DFT results

Compound  Symmetry  System  expt.  Method  Remark  Result
Ru3 V2 Zn1  P4/mmm, No. 123  -0.8% uniaxial strain along [001]  -  PBEsol  -  wavenumber of the lowest-lying optical phonon at the Brillouin zone centre (negative if imaginary) 120.3 cm-1
Na1 O2 Rb1 Zn1  I4mm, No. 107  -  -  LDA  -  volume 18.5 A^3/atom
cadmium metatantalate (CdTa2O6)  Imm2, No. 44  -  -  HSE06  -  formation energy from the elements -2.54 eV atom⁻¹
Na2CdSe2  P3m1  -  -  BLYP  -  electron band mass 0.11 m0
Al4 Br1 Cl1 I2 Te4  P1, No. 1  -  -  MACE-MPA-0+D3(BJ) (machine-learned potential)  -  formation energy from the elements -0.77 eV atom⁻¹
Zr2N2O  C2/m  -  -  SevenNet-l3i5 (machine-learned potential)  -  formation energy from the elements -2.02 eV atom⁻¹
Ge4SnSSe4  R3m  -  -  PET-MAD-S 1.6 (machine-learned potential)  doubtful: it relaxed to a cell whose proportions differ from the given one's by over 8%  formation energy from the elements -0.22 eV atom⁻¹
Al4P2AsSb  I-42m  -  -  GFN1-xTB (tight binding)  without LO-TO splitting  highest Γ-point phonon frequency 394 cm-1
chalcopyrite copper indium diselenide  -  -  band gap 1.01 eV (tetragonal, direct)  r2SCANh  -  theoretical band gap 0.63 eV
Cu2 Sn1 Zr1  Fm-3m, No. 225  -  -  PBEsol+SOC  -  wavenumber of the lowest-lying optical phonon at the Brillouin zone centre (negative if imaginary) 126.4 cm-1
Fe3 Mo1 Si2  P4/mmm, No. 123  +1.6% uniaxial strain along [001], other dimensions held  -  HISS  -  wavenumber of the lowest-lying optical phonon at the Brillouin zone centre (negative if imaginary) 142.1 cm-1
As3 Ga1 In6 Sb4  Cm, No. 8  at 4 GPa  -  HSE06  -  theoretical band gap 0.48 eV
Cr1 Ni5  Cmmm, No. 65  -  -  MACE-MPA-0 (machine-learned potential)  without LO-TO splitting  highest Γ-point phonon frequency 260 cm-1
Fe7 Ga1  I4/mmm, No. 139  -  -  r2SCAN  without LO-TO splitting  highest Γ-point phonon frequency 300 cm-1
VRhGa  I4mm  -  -  HSE03  -  theoretical band gap 0.00 eV
Ti2 W1  Cmcm, No. 63  -  -  r2SCAN+SOC  -  volume 16.5 A^3/atom
Ir4 Sc1 Sr1  F-43m, No. 216  -  -  rev-vdW-DF2  -  D(E) averaged from about 0.2 eV below to about 0.2 eV above EF 0.911 states/eV per atom
Sb1 Sc1 Se3  P21/m, No. 11  -  -  LDA  -  electron band mass 0.75 m0
xenon difluoride (XeF2)  I4/mmm, No. 139  -  -  PET-OMAD-S+D3(BJ) (machine-learned potential)  -  wavenumber of the lowest-lying optical phonon at the Brillouin zone centre (negative if imaginary) 119.1 cm-1
Mo5 V3  Im-3m, No. 229  -  -  revTPSS  -  D(E) averaged from about 0.2 eV below to about 0.2 eV above EF 0.546 states/eV per atom
Cl6 Pt1 S2  P-1, No. 2  at 6 GPa  -  HSE06+D3(BJ)  -  theoretical band gap 2.94 eV
MgCd3Zn2Se6  P3m1  -  -  r2SCAN  -  volume 26.3 A^3/atom
Ga3TeSe2  Cm  -0.5% biaxial strain in the (001) plane  -  rVV10  without LO-TO splitting  highest Γ-point phonon frequency 279 cm-1
Nb1 Pt2 Zn3  P4/mmm, No. 123  -  -  PBEsol  -  bulk modulus B0 184 GPa
CdHgSeTe  R3m  +2% biaxial strain in the (0001) plane  -  HSE12  -  volume 32.8 A^3/atom
Pd4Se  P-421c  -3% biaxial strain in the (001) plane  -  PBEsol  -  volume 15.2 A^3/atom
Ag2 Au1 Mn1 S4  I-42m, No. 121  -  -  HSE06  -  formation energy from the elements -0.09 eV atom⁻¹
ordered Si0.5Ge0.5  Pnnm, No. 58  -  -  LDA  -  theoretical lowest direct bandgap 0.456 eV
MgAlInS4  P222  -  -  r2SCAN+D3(BJ)  -  harmonic average of the effective mass of holes over crystal directions 1.299 m0; highest zone-center phonon frequency of the computed cell 464.6 cm-1; E_mix (ref. MgIn2S4 and MgAl2S4, both P-42m) -4.047 meV/atom
Ge1 Pt1 Ru3 Si3  P4mm, No. 99  -  -  r2SCAN+SOC  doubtful: it includes the strain energy of another functional's geometry  formation energy from the elements -0.37 eV atom⁻¹
Al5 C3 N1  P63mc, No. 186  -  volume 11.22 Å³/atom (diffraction)  PET-MAD-S 1.6+D3(BJ) (machine-learned potential)  -  volume 11.2 A^3/atom
C1 N2 Nb1 Ta2  Ama2, No. 40  on the lattice of Ta2VCN2  -  r2SCAN  -  bulk resistivity at room temperature 22.6 micro-ohm cm